First-principles data

Within DFT (r2SCAN), Au4 In3 Sb1 [Fmmm] is found to have a lattice parameter a of 8.032 Å, a cell length b of 8.060 Å, a c-axis length of 11.36 Å, a density of 11.33 g/cm3 and an average nearest-neighbor distance ⟨d_NN⟩ of 2.828 Å.

Ag5 Cl1 Se2 [C2/m] (+0.8% (001) biaxial strain) was studied in hybrid DFT (HSE06), where its lattice parameter a equals 7.082 Å, its cell length b equals 7.224 Å, its c-axis length equals 7.970 Å, its density equals 6.672 g/cm3, its average nearest-neighbor distance ⟨d_NN⟩ equals 2.621 Å and its d_min(Ag–first shell) equals 2.538 Å.

Cu1 Ni2 [P-3m1] (+0.75% (0001) biaxial strain) was studied in DFT (PBEsol), where its lattice parameter a equals 2.484 Å, its c-axis length equals 6.044 Å, its density equals 9.305 g/cm3, its average nearest-neighbor distance ⟨d_NN⟩ equals 2.451 Å, its d_min(Ni–first shell) equals 2.435 Å and its longest Ni–neighbour distance in the first coordination sphere equals 2.492 Å.

corundum-type V2O3 was studied in DFT (r2SCAN), where its lattice parameter a equals 4.981 Å, its c-axis length equals 14.04 Å, its density equals 4.950 g/cm3, its average nearest-neighbor distance ⟨d_NN⟩ equals 1.974 Å, its d_min(V–first shell) equals 1.974 Å and its longest V–neighbour distance in the first coordination sphere equals 2.068 Å. Experimentally, V2O3 (R-3c) has a = 4.952, c = 14.003 Å (corundum, single crystal, metallic phase) and a density of 4.87 g/cm³ (corundum, given as specific gravity).

Ag2 Ge2 Sm1 [I4/mmm] (+1% (001) biaxial strain) was studied in DFT (PBEsol), where its lattice parameter a equals 4.326 Å, its c-axis length equals 10.71 Å, its density equals 8.472 g/cm3, its average nearest-neighbor distance ⟨d_NN⟩ equals 2.670 Å, its d_min(Ag–first shell) equals 2.615 Å and its longest Ag–neighbour distance in the first coordination sphere equals 2.615 Å. In experiments on unstrained Ag2 Ge2 Sm1 (I4/mmm), a = 4.226, c = 11.045 Å (powder X-ray diffraction of crushed crystals).

Within r²SCAN+D3(BJ), S2 Te1 Zr1 [Pm] (+2% (001) biaxial strain) is found to have a lattice parameter a of 5.593 Å, a cell length b of 3.834 Å, a c-axis length of 9.256 Å, a density of 4.767 g/cm3, an average nearest-neighbor distance ⟨d_NN⟩ of 2.479 Å and a d_min(S–first shell) of 2.059 Å.

Mg2 Mn1 N3 [P-1] was studied in DFT (PBEsol), where its lattice parameter a equals 5.069 Å, its cell length b equals 5.311 Å, its c-axis length equals 5.901 Å, its density equals 3.481 g/cm3, its average nearest-neighbor distance ⟨d_NN⟩ equals 1.845 Å and its d_min(N–first shell) equals 1.680 Å.

Al1 K1 O2 [Pbca] (+1.6% (001) biaxial strain) was studied in DFT (r2SCAN), where its lattice parameter a equals 5.505 Å, its cell length b equals 11.06 Å, its c-axis length equals 15.25 Å, its density equals 2.806 g/cm3, its average nearest-neighbor distance ⟨d_NN⟩ equals 2.006 Å and its d_min(O–first shell) equals 1.758 Å. In the lab, Al1 K1 O2 (Pbca) shows a = 5.448, b = 10.916, c = 15.445 Å (diffraction, on the paper's own axes).

Co1 Ni5 [Cmmm] was studied in DFT (PBEsol), where its lattice parameter a equals 3.460 Å, its cell length b equals 10.39 Å, its c-axis length equals 3.466 Å, its density equals 9.394 g/cm3 and its average nearest-neighbor distance ⟨d_NN⟩ equals 2.438 Å.

Mo1 S4 Se2 Sn2 [C2/m] (-2% (001) biaxial strain) was studied in r²SCAN+rVV10, where its lattice parameter a equals 19.09 Å, its cell length b equals 3.523 Å, its c-axis length equals 6.014 Å, its density equals 5.087 g/cm3, its average nearest-neighbor distance ⟨d_NN⟩ equals 2.522 Å and its d_min(Se–first shell) equals 2.586 Å.

Within r²SCAN+D3(BJ), C4H12Sb10S8 [P-1] (external pressure of 2 GPa) is found to have a lattice parameter a of 6.946 Å, a cell length b of 9.376 Å, a c-axis length of 10.11 Å, a density of 4.120 g/cm3 and an average nearest-neighbor distance ⟨d_NN⟩ of 1.812 Å.

Within HSE06+D3, Ge2S3H2 [R-3] is found to have a lattice parameter a of 9.840 Å, a c-axis length of 21.80 Å, a density of 2.654 g/cm3, an average nearest-neighbor distance ⟨d_NN⟩ of 1.819 Å, a d_min(H–first shell) of 1.519 Å and a longest H–neighbour distance in the first coordination sphere of 1.526 Å.

Within hybrid DFT (HSE06), CsRb2RhO4 [I-4m2] (-1% uniaxial strain along [001]) is found to have a lattice parameter a of 6.611 Å, a c-axis length of 7.691 Å, a density of 4.650 g/cm3, an average nearest-neighbor distance ⟨d_NN⟩ of 2.270 Å, a d_min(O–first shell) of 1.837 Å and a longest O–neighbour distance in the first coordination sphere of 1.837 Å.

O17 Ti9 [P-1] (-1% (010) biaxial strain) was studied in DFT (r2SCAN), where its lattice parameter a equals 5.461 Å, its cell length b equals 7.157 Å, its c-axis length equals 14.59 Å, its density equals 4.337 g/cm3, its average nearest-neighbor distance ⟨d_NN⟩ equals 1.902 Å and its d_min(O–first shell) equals 1.825 Å. When O17 Ti9 (P-1) is measured, a = 5.524 Å (X-ray diffraction, on the paper's own axes).

Within hybrid DFT (HSE06), Sr2OTe [P4/nmm] (at 8 GPa) is found to have a lattice parameter a of 4.597 Å, a c-axis length of 9.067 Å, a density of 5.526 g/cm3, an average nearest-neighbor distance ⟨d_NN⟩ of 2.561 Å, a d_min(Sr–first shell) of 2.294 Å and a longest Sr–neighbour distance in the first coordination sphere of 2.430 Å.

Within DFT (PBEsol), Cu1 Sn1 U1 [P63/mmc] (+1% (0001) biaxial strain) is found to have a lattice parameter a of 4.892 Å, a c-axis length of 5.582 Å, a density of 12.06 g/cm3, an average nearest-neighbor distance ⟨d_NN⟩ of 2.791 Å, a d_min(Cu–first shell) of 2.791 Å and a longest Cu–neighbour distance in the first coordination sphere of 3.150 Å.

chalcopyrite CuGaSe2 was studied in hybrid DFT (HSE06), where its lattice parameter a equals 5.649 Å, its c-axis length equals 11.11 Å, its density equals 5.457 g/cm3, its average nearest-neighbor distance ⟨d_NN⟩ equals 2.430 Å, its d_min(Cu–first shell) equals 2.437 Å and its longest Cu–neighbour distance in the first coordination sphere equals 2.437 Å. As measured, CuGaSe2 (I-42d) has a = 5.614, c = 11.022 Å (chalcopyrite, X-ray diffraction) and a density of 5.45 g/cm³ (chalcopyrite).

Within DFT (PBEsol), Sc3CoAu2 [P4/mmm] is found to have a lattice parameter a of 3.221 Å, a c-axis length of 10.12 Å, a density of 9.295 g/cm3 and an average nearest-neighbor distance ⟨d_NN⟩ of 2.807 Å.

HfRhPb [Pnma] was studied in DFT (r2SCAN), where its lattice parameter a equals 6.947 Å, its cell length b equals 4.267 Å, its c-axis length equals 8.180 Å, its density equals 13.38 g/cm3, its average nearest-neighbor distance ⟨d_NN⟩ equals 2.749 Å and its d_min(Hf–first shell) equals 2.729 Å.

Pb1 Se3 Sn2 [Immm] (+1.5% (001) biaxial strain) was studied in DFT (r2SCAN), where its lattice parameter a equals 4.354 Å, its cell length b equals 6.164 Å, its c-axis length equals 12.75 Å, its density equals 6.617 g/cm3, its average nearest-neighbor distance ⟨d_NN⟩ equals 3.023 Å and its d_min(Se–first shell) equals 3.005 Å.

Ge2 Mo1 Si4 W2 [Fmm2] was studied in DFT (PBEsol), where its lattice parameter a equals 4.583 Å, its cell length b equals 7.948 Å, its c-axis length equals 13.73 Å, its density equals 9.576 g/cm3, its average nearest-neighbor distance ⟨d_NN⟩ equals 2.603 Å and its d_min(Si–first shell) equals 2.583 Å.

Within DFT (PBEsol), Co3 Fe4 [I4/mmm] is found to have a lattice parameter a of 2.798 Å, a c-axis length of 19.64 Å, a density of 8.645 g/cm3, an average nearest-neighbor distance ⟨d_NN⟩ of 2.423 Å, a d_min(Co–first shell) of 2.421 Å and a longest Co–neighbour distance in the first coordination sphere of 2.425 Å.

β-tetrathiafulvalene (C6H4S4) (external pressure of 1.5 GPa) was studied in r²SCAN+D3(BJ), where its lattice parameter a equals 7.493 Å, its cell length b equals 8.153 Å, its c-axis length equals 12.35 Å, its density equals 1.881 g/cm3, its average nearest-neighbor distance ⟨d_NN⟩ equals 1.305 Å and its d_min(C–first shell) equals 1.078 Å. In experiments on C6H4S4 (P-1), a = 8.31, b = 12.78, c = 7.958 Å (100 K, X-ray diffraction, on the paper's own axes).

lithium niobate-type ZnGeO3 (-2.4% (11-20) biaxial strain) was studied in DFT (r2SCAN), where its lattice parameter a equals 4.959 Å, its c-axis length equals 12.75 Å, its density equals 6.688 g/cm3, its average nearest-neighbor distance ⟨d_NN⟩ equals 1.876 Å, its d_min(O–first shell) equals 1.848 Å and its longest O–neighbour distance in the first coordination sphere equals 1.976 Å.

Within DFT (r2SCAN), alpha-Ti3C2Si (external pressure of 6 GPa) is found to have a lattice parameter a of 3.037 Å, a c-axis length of 17.52 Å, a density of 4.645 g/cm3, an average nearest-neighbor distance ⟨d_NN⟩ of 2.186 Å, a d_min(Si–first shell) of 2.662 Å and a longest Si–neighbour distance in the first coordination sphere of 2.662 Å. When Ti3C2Si (P63/mmc) at ambient pressure is measured, a = 3.067 Å and the density is 4.4 g/cm³.

Within DFT (r2SCAN), Hg3 S2 Te1 [Imm2] is found to have a lattice parameter a of 4.350 Å, a cell length b of 13.07 Å, a c-axis length of 6.133 Å, a density of 7.560 g/cm3 and an average nearest-neighbor distance ⟨d_NN⟩ of 2.617 Å.

Co1 Gd6 Te2 [P-62m] (-1% uniaxial deformation along [0001]) was studied in DFT (PBEsol), where its lattice parameter a equals 8.343 Å, its c-axis length equals 3.832 Å, its density equals 9.040 g/cm3, its average nearest-neighbor distance ⟨d_NN⟩ equals 2.985 Å, its d_min(Co–first shell) equals 2.745 Å and its longest Co–neighbour distance in the first coordination sphere equals 2.745 Å.

Within DFT (r2SCAN), Co2 Si6 Ti1 [P-3m1] (-2% (11-20) biaxial strain) is found to have a lattice parameter a of 3.608 Å, a c-axis length of 10.62 Å, a density of 4.556 g/cm3, an average nearest-neighbor distance ⟨d_NN⟩ of 2.279 Å, a d_min(Ti–first shell) of 2.572 Å and a longest Ti–neighbour distance in the first coordination sphere of 2.811 Å.

Within r²SCAN+rVV10, Pb3CdSe4 [Amm2] (at 1 GPa) is found to have a lattice parameter a of 8.661 Å, a cell length b of 4.128 Å, a c-axis length of 11.98 Å, a density of 8.141 g/cm3, an average nearest-neighbor distance ⟨d_NN⟩ of 2.800 Å and a d_min(Se–first shell) of 2.668 Å.

Al2 As3 Ga4 Sb3 [P3m1] (-1.5% (0001) biaxial strain) was studied in DFT (r2SCAN), where its lattice parameter a equals 4.121 Å, its c-axis length equals 20.66 Å, its density equals 5.042 g/cm3, its average nearest-neighbor distance ⟨d_NN⟩ equals 2.506 Å, its d_min(Ga–first shell) equals 2.448 Å and its longest Ga–neighbour distance in the first coordination sphere equals 2.650 Å.

Within DFT (r2SCAN), ordered Rb0.4Na0.6Br [C2/m] (-0.5% uniaxial deformation along [001]) is found to have a lattice parameter a of 15.71 Å, a cell length b of 4.503 Å, a c-axis length of 11.19 Å, a density of 3.272 g/cm3, an average nearest-neighbor distance ⟨d_NN⟩ of 2.997 Å and a d_min(Na–first shell) of 2.840 Å.

S5 Se1 Sn2 Ti1 [Cm] was studied in HSE06+D3, where its lattice parameter a equals 13.75 Å, its cell length b equals 3.590 Å, its c-axis length equals 8.672 Å, its density equals 4.246 g/cm3, its average nearest-neighbor distance ⟨d_NN⟩ equals 2.498 Å and its angle β between the conventional lattice vectors a and c equals 106.5 deg.